First-principles data

gallium aluminum nitride (GaAl2N3) (space group #119) ([001] axis strained uniaxially by -4.5%) was studied in PET-OMat-S+D3(BJ) (machine-learned potential), where its volume per atom equals 10.6 A^3/atom.
ordered Rb1.25Li0.75O (space group #215) was studied in MACE-MPA-0 (machine-learned potential), where its volume per atom equals 21.4 A^3/atom.
tantalum titanium molybdenum silicide (Ta2TiMoSi4) (space group #25) was studied in HSE, where its volume per atom equals 15.2 A^3/atom.
calcium copper phosphide (CaCu2P4) (space group #139) was studied in vdW-DF3-opt1, where its volume per atom equals 17.8 A^3/atom.
cesium yttrium telluride (CsYTe2) (space group #164) was studied in PET-OMat-S (machine-learned potential), where its volume per atom equals 40.5 A^3/atom.
Within MS1, intermetallic ReGa (space group #198) is found to have a volume per atom of 14.3 A^3/atom.
Measurements on TiNiSn (F-43m) find a volume of 17.47 Å³/atom (diffraction). Within r²SCAN, TiNiSn (space group P63/mmc) is found to have a volume per atom of 15.7 A^3/atom.
silver indium oxide (Ag2InO4) (space group #88) was studied in r²SCAN, where its volume per atom equals 12.0 A^3/atom.